Measurements on BN (hexagonal (layered), P63/mmc) find a smallest direct gap of 6.42 eV (film, 300 K, photocurrent excitation spectroscopy). When BN (Fmm2, no. 42) (+4.5% shear strain between [100] and [010]) is calculated with vdW-DF3-opt2, the calculated smallest direct gap is 4.504 eV.
We ran evGW0@r²SCAN on InAlO2 (Cm) and found that its calculated smallest direct gap is 1.652 eV.
We ran vdW-DF-cx on CuSe3SrY (Cmcm, no. 63) (on the lattice of BaYCuSe3) and found that its calculated smallest direct gap is 1.355 eV.
We ran hybrid DFT (HSE06) on BBaBrO3Pb (P3, no. 143) (+1.2% biaxial strain in the (0001) plane) and found that its calculated smallest direct gap is 5.248 eV.
As measured, LuO4V (I41/amd) has an optical gap of 3.76 eV (at an unstated temperature, by optical absorption, on a single crystal). When LuO4V (I41/a, no. 88) (on the lattice of ScVO4) is calculated with hybrid DFT (HSE06), the calculated smallest direct gap is 4.236 eV.
We ran hybrid DFT (HSE06) on RbSTl (R3m, no. 160) and found that its calculated smallest direct gap is 2.238 eV.
Experimentally, PtS (P42/mmc) at ambient pressure has an optical gap of 0.8 eV (298 K). When tetragonal PtS (at 3 GPa) is calculated with HSEsol, the calculated smallest direct gap is 1.836 eV.
We ran B1WC on CMgO3 (P321, no. 150) and found that its calculated smallest direct gap is 6.891 eV.
Experiment gives unstrained N4Si3 (Fd-3m) a band gap of 4.85 eV (powder, soft X-ray emission and absorption). When beta-N4Si3 (-1% uniaxial strain along [0001]) is calculated with hybrid DFT (HSE06), the calculated smallest direct gap is 6.167 eV.
We ran hybrid DFT (HSE06) on Mg2PSb3Si2 (C2, no. 5) and found that its calculated smallest direct gap is 1.390 eV.
We ran DD-r²SCANH on HfO4Sn (C2/c, no. 15) (-0.75% biaxial strain in the (100) plane) and found that its calculated smallest direct gap is 6.080 eV.
We ran DD-RSH-CAM on Bi4Cl4OS3 (P3m1, no. 156) and found that its calculated smallest direct gap is 2.815 eV.
Measurements on unstrained NNbO2Sr (perovskite, I4/mcm) find a band gap of 1.8 eV (powder, UV-vis diffuse reflectance spectroscopy). We ran DD-r²SCANH on NNbO2Sr (P4mm, no. 99) (on the lattice of BaNbNO2) and found that its calculated smallest direct gap is 3.574 eV.
When Al5PSb4 (I-4, no. 82) (on the lattice of Ga5PSb4) is calculated with hybrid DFT (HSE06), the calculated smallest direct gap is 2.129 eV.
We ran DFT-PBEsol on N2SiZn (R3m, no. 160) (at 10 GPa) and found that its calculated smallest direct gap is 0.955 eV.
When SnPbBe2SeTe3 (Pm) is calculated with hybrid DFT (HSE06), the calculated smallest direct gap is 1.369 eV.